## Cu$_{2}$SnO$_{4}$ (space group Fd-3m)
HSE06 hybrid DFT results
largest local spin magnetic moment μ$_{spin}$: 0.699 μ_B

## manganese orthotellurate (space group R-3), (0001) biaxial strain, ε = +2%
PBE+U results
remark: not the ground state
largest local spin magnetic moment μ$_{spin}$: 4.529 μ_B

## Ba$_{3}$Co$_{2}$Si$_{4}$O$_{14}$ (space group C2)
PBE+U results
largest local spin magnetic moment μ$_{spin}$: 3.040 μ_B

## cubic barium manganite
RPBE results
largest local spin magnetic moment μ$_{spin}$: 2.494 μ_B
expt.: BaMnO3 (hexagonal, P63/mmc): ordered moment 3 μB (for Mn, 1.8 K)

## SrRu$_{2}$Mn$_{2}$O$_{9}$ (space group Cmcm)
PBE+U results
largest local spin magnetic moment μ$_{spin}$: 4.250 μ_B

## TiBiFe2O6 (space group No. 146)
HSE06 hybrid DFT results
remark: not the ground state
largest local spin magnetic moment μ$_{spin}$: 3.967 μ_B

## CaMnBi2 (space group I-4m2), +4.5% uniaxial strain along [100]
DFT (PBE) results
largest local spin magnetic moment μ$_{spin}$: 3.993 μ_B
expt.: CaMnBi2 (P4/nmm): ordered moment 3.73 μB (for Mn, at 10 K, by neutron diffraction, on a powder)

## chromium germanium telluride (space group R-3)
r2SCANh results
largest local spin magnetic moment μ$_{spin}$: 3.396 μ_B
expt.: ordered moment 3 μB (layered van der Waals crystal, ferromagnetic, single crystal, for Cr, 10 K, magnetization)

## Mn$_{3}$ZnF$_{8}$ (space group P-42m), uniaxial strain ∥ [001]: -2.4%
DFT (PBEsol) results
largest local spin magnetic moment μ$_{spin}$: 4.467 μ_B
energy difference ΔE with respect to the unstrained lattice: 3.066 meV per atom
axial stress under uniaxial loading (tensile positive): -3.307 GPa

## sodium cobalt oxide (space group Pmmn)
vdW-DF-cx results
largest local spin magnetic moment μ$_{spin}$: 1.557 μ_B

## HfZrCrN$_{3}$ (space group P3m1), uniaxial strain ∥ [1-100]: +0.75%
HSE06 hybrid DFT results
largest local spin magnetic moment μ$_{spin}$: 2.469 μ_B

## RuNiI$_{6}$, 2D slab
DFT (PBEsol) results
remark: doubtful
largest local spin magnetic moment μ$_{spin}$: 0.503 μ_B